AuGaCl4 (space group C2/m)
functional: PBE+D3(BJ)
cell length a: 11.65 Å
b: 3.555 Å
lattice constant c: 6.960 Å
mass density: 4.824 g cm⁻³
avg. NN distance r$_{NN}$: 2.440 Å
lattice parameter β (conventional cell): 102.7 degrees

CaGa$_2$P$_2$ (space group No. 194)
functional: PBE
cell length a: 3.869 Å
lattice constant c: 16.53 Å
mass density: 3.741 g cm⁻³
avg. NN distance r$_{NN}$: 2.544 Å
shortest center-to-vertex distance in the P coordination polyhedron: 2.448 Å
distance from phosphorus to the furthest atom in its first coordination sphere: 2.448 Å
measured: a = 3.824, c = 16.393 Å (hexagonal, single crystal, 200 K), density = 3.853 g/cm³ (hexagonal, single crystal, 200 K, X-ray density)

MnSbS2Br (space group C2/m), spins ferromagnetic
functional: PBEsol
cell length a: 12.40 Å
b: 3.811 Å
lattice constant c: 9.295 Å
mass density: 4.851 g cm⁻³
avg. NN distance r$_{NN}$: 2.522 Å
lattice parameter β (conventional cell): 91.56 degrees
measured: MnSbS2Br (C2/m): a = 12.669, b = 3.851, c = 9.585 Å (diffraction, on the paper's own axes)

MoReSe4 (space group P-6m2), at 2 GPa
functional: PBE+D3(BJ)
cell length a: 3.231 Å
lattice constant c: 12.44 Å
mass density: 8.828 g cm⁻³
avg. NN distance r$_{NN}$: 2.521 Å

PbSnCSe (space group No. 160), under an applied pressure of 2 GPa
functional: r2SCAN
cell length a: 3.823 Å
lattice constant c: 24.71 Å
mass density: 6.641 g cm⁻³
avg. NN distance r$_{NN}$: 2.292 Å

B1 magnesium oxide, (111) biaxial strain, ε = +1.6%
functional: PBE
cell length a: 4.285 Å
mass density: 3.404 g cm⁻³
avg. NN distance r$_{NN}$: 2.142 Å
shortest center-to-vertex distance in the Mg coordination polyhedron: 2.142 Å
distance from magnesium to the furthest atom in its first coordination sphere: 2.142 Å
strain perpendicular to the (111) plane: -0.531 %
measured: unstrained MgO (Fm-3m): a = 4.212 Å (single crystal), density = 3.58 g/cm³ (Irtran 5)

titanium dioxide (TiO$_2$) (space group No. 227)
functional: PBE
cell length a: 8.404 Å
mass density: 1.788 g cm⁻³
avg. NN distance r$_{NN}$: 1.820 Å
shortest center-to-vertex distance in the O coordination polyhedron: 1.820 Å
distance from oxygen to the furthest atom in its first coordination sphere: 1.820 Å
measured: TiO2 (phase not stated): density = 4.23 g/cm³ (fully dense)

Zr$_3$Cu (space group No. 221), -0.5% [111] uniaxial strain
functional: r2SCAN
cell length a: 4.301 Å
mass density: 7.040 g cm⁻³
avg. NN distance r$_{NN}$: 3.034 Å
shortest center-to-vertex distance in the Cu coordination polyhedron: 3.034 Å
distance from copper to the furthest atom in its first coordination sphere: 3.048 Å
average transverse strain: 0.201 %

HfTiN (space group No. 65), +1.2% [001] uniaxial strain
functional: PBEsol
cell length a: 6.941 Å
b: 7.453 Å
lattice constant c: 3.157 Å
mass density: 9.777 g cm⁻³
avg. NN distance r$_{NN}$: 2.119 Å
shortest center-to-vertex distance in the Ti coordination polyhedron: 2.090 Å

CuGaI4 (space group I-4), +1.5% biaxial strain in the (001) plane
functional: PBEsol
cell length a: 6.218 Å
lattice constant c: 11.19 Å
mass density: 4.918 g cm⁻³
avg. NN distance r$_{NN}$: 2.574 Å
shortest center-to-vertex distance in the Cu coordination polyhedron: 2.573 Å
distance from copper to the furthest atom in its first coordination sphere: 2.573 Å
measured: unstrained CuGaI4 (I-4): a = 6.123, c = 11.497 Å (diffraction)

NiAs-type MnSb (space group P63/mmc), spins ferromagnetic
functional: PBE
cell length a: 4.085 Å
lattice constant c: 5.581 Å
mass density: 7.274 g cm⁻³
avg. NN distance r$_{NN}$: 2.741 Å
measured: MnSb (NiAs type, P63/mmc): a = 4.12, c = 5.78 Å (composition may deviate from nominal); MnSb (P63/mmc): density = 6.9 g/cm³

Ti$_2$GeO$_3$ (space group No. 187)
functional: PBEsol
cell length a: 2.850 Å
lattice constant c: 9.296 Å
mass density: 5.495 g cm⁻³
avg. NN distance r$_{NN}$: 2.140 Å

Mn$_3$PtO (space group No. 115), +1.6% [110] uniaxial strain
functional: r2SCAN
cell length a: 4.015 Å
lattice constant c: 4.203 Å
mass density: 9.217 g cm⁻³
avg. NN distance r$_{NN}$: 2.189 Å
shortest center-to-vertex distance in the Mn coordination polyhedron: 2.010 Å
distance from manganese to the furthest atom in its first coordination sphere: 2.103 Å

MoVN$_2$ (space group No. 123), under an applied pressure of 10 GPa
functional: PBEsol
cell length a: 2.943 Å
lattice constant c: 4.159 Å
mass density: 8.065 g cm⁻³
avg. NN distance r$_{NN}$: 2.079 Å
shortest center-to-vertex distance in the V coordination polyhedron: 2.079 Å
distance from vanadium to the furthest atom in its first coordination sphere: 2.081 Å

CoAuSe4 (space group P21/c)
functional: PBE
cell length a: 6.506 Å
b: 6.015 Å
lattice constant c: 6.045 Å
mass density: 8.040 g cm⁻³
avg. NN distance r$_{NN}$: 2.453 Å
lattice parameter β (conventional cell): 93.08 degrees

Sc$_2$AlIn$_3$N$_6$ (space group No. 1), under an applied pressure of 2.5 GPa
functional: PBE
cell length a: 5.986 Å
b: 5.995 Å
lattice constant c: 6.484 Å
mass density: 5.280 g cm⁻³
avg. NN distance r$_{NN}$: 2.025 Å
shortest center-to-vertex distance in the In coordination polyhedron: 2.130 Å

YSc2AlN4 (space group I4/mmm), -2.4% uniaxial strain along [001]
functional: PBE
cell length a: 4.646 Å
lattice constant c: 8.620 Å
mass density: 4.673 g cm⁻³
avg. NN distance r$_{NN}$: 2.109 Å
shortest center-to-vertex distance in the Y coordination polyhedron: 2.323 Å
distance from yttrium to the furthest atom in its first coordination sphere: 2.334 Å

TaIrAl$_2$ (space group No. 119), -1.2% [110] uniaxial strain
functional: PBEsol
cell length a: 3.843 Å
lattice constant c: 8.139 Å
mass density: 11.80 g cm⁻³
avg. NN distance r$_{NN}$: 2.700 Å
shortest center-to-vertex distance in the Al coordination polyhedron: 2.700 Å
distance from aluminum to the furthest atom in its first coordination sphere: 2.799 Å

YLaSiGeO$_7$ (space group No. 1), (010) biaxial strain, ε = +3.6%
functional: PBEsol
cell length a: 4.995 Å
b: 5.630 Å
lattice constant c: 6.062 Å
mass density: 4.541 g cm⁻³
avg. NN distance r$_{NN}$: 1.808 Å
shortest center-to-vertex distance in the La coordination polyhedron: 2.373 Å

HfMoO$_5$ (space group No. 6), +3% [100] uniaxial strain
functional: PBE
cell length a: 4.083 Å
b: 3.790 Å
lattice constant c: 6.491 Å
mass density: 5.950 g cm⁻³
avg. NN distance r$_{NN}$: 1.885 Å
shortest center-to-vertex distance in the O coordination polyhedron: 1.784 Å

SnGeN$_2$ (space group No. 46), (001) biaxial strain, ε = -0.75%
functional: r2SCAN
cell length a: 5.621 Å
b: 7.678 Å
lattice constant c: 5.109 Å
mass density: 6.609 g cm⁻³
avg. NN distance r$_{NN}$: 1.951 Å
shortest center-to-vertex distance in the Ge coordination polyhedron: 1.829 Å

NbVCN (space group No. 25), under an applied pressure of 4 GPa
functional: PBE
cell length a: 2.763 Å
b: 2.903 Å
lattice constant c: 4.985 Å
mass density: 7.057 g cm⁻³
avg. NN distance r$_{NN}$: 2.149 Å
mean Nb-site bond distance (CN = 6): 2.195 Å

dicalcium nitride (Ca$_2$N) (space group No. 166)
functional: r2SCAN
cell length a: 3.601 Å
lattice constant c: 19.29 Å
mass density: 2.165 g cm⁻³
avg. NN distance r$_{NN}$: 2.425 Å
measured: a = 3.624, c = 19.1 Å (powder diffraction)

Mo5B2Si (space group I4/mcm), at 10 GPa
functional: PBEsol
cell length a: 5.937 Å
lattice constant c: 10.89 Å
mass density: 9.164 g cm⁻³
avg. NN distance r$_{NN}$: 2.268 Å
shortest center-to-vertex distance in the B coordination polyhedron: 2.045 Å
distance from boron to the furthest atom in its first coordination sphere: 2.361 Å
measured: Mo5B2Si (T2, I4/mcm) at ambient pressure: density = 8.81 g/cm³; Mo5B2Si (I4/mcm) at ambient pressure: a = 6.001, c = 11.022 Å (powder X-ray diffraction)

Cd3Zn5S5Se3 (space group Cm), +0.8% uniaxial strain along [010]
functional: PBE
cell length a: 27.42 Å
b: 4.054 Å
lattice constant c: 7.020 Å
mass density: 4.663 g cm⁻³
avg. NN distance r$_{NN}$: 2.430 Å
shortest center-to-vertex distance in the Cd coordination polyhedron: 2.543 Å

HfTiSi$_2$ (space group No. 65)
functional: PBE
cell length a: 3.776 Å
b: 4.509 Å
lattice constant c: 7.594 Å
mass density: 7.257 g cm⁻³
avg. NN distance r$_{NN}$: 2.645 Å

Ag6SnSb (space group Pmm2), +3% biaxial strain in the (001) plane
functional: PBEsol
cell length a: 4.891 Å
b: 6.137 Å
lattice constant c: 5.017 Å
mass density: 9.789 g cm⁻³
avg. NN distance r$_{NN}$: 2.898 Å
shortest center-to-vertex distance in the Ag coordination polyhedron: 2.891 Å

TiNbC$_2$ (space group No. 123), (001) biaxial strain, ε = +4.5%
functional: PBEsol
cell length a: 3.239 Å
lattice constant c: 4.300 Å
mass density: 6.066 g cm⁻³
avg. NN distance r$_{NN}$: 2.150 Å
shortest center-to-vertex distance in the C coordination polyhedron: 2.150 Å
distance from carbon to the furthest atom in its first coordination sphere: 2.290 Å

HfWO5 (space group Pmn21), -1% uniaxial strain along [100]
functional: PBEsol
cell length a: 3.796 Å
b: 3.905 Å
lattice constant c: 13.28 Å
mass density: 7.463 g cm⁻³
avg. NN distance r$_{NN}$: 1.892 Å
shortest center-to-vertex distance in the W coordination polyhedron: 1.781 Å

Zn$_4$S$_3$Se (space group No. 156), (11-20) biaxial strain, ε = +1.5%
functional: PBEsol
cell length a: 3.868 Å
lattice constant c: 12.76 Å
mass density: 4.448 g cm⁻³
avg. NN distance r$_{NN}$: 2.351 Å
shortest center-to-vertex distance in the S coordination polyhedron: 2.337 Å
distance from sulfur to the furthest atom in its first coordination sphere: 2.358 Å

Hf$_3$NbO$_8$ (space group No. 221), under an applied pressure of 1.5 GPa
functional: PBEsol
cell length a: 5.013 Å
mass density: 9.969 g cm⁻³
avg. NN distance r$_{NN}$: 2.162 Å
shortest center-to-vertex distance in the O coordination polyhedron: 2.158 Å
distance from oxygen to the furthest atom in its first coordination sphere: 2.175 Å
change in cell volume: -0.533 %

P$_2$V$_2$O$_7$ (space group No. 14)
functional: PBE+U
cell length a: 4.571 Å
b: 10.39 Å
lattice constant c: 5.410 Å
lattice parameter β (conventional cell): 96.50 degrees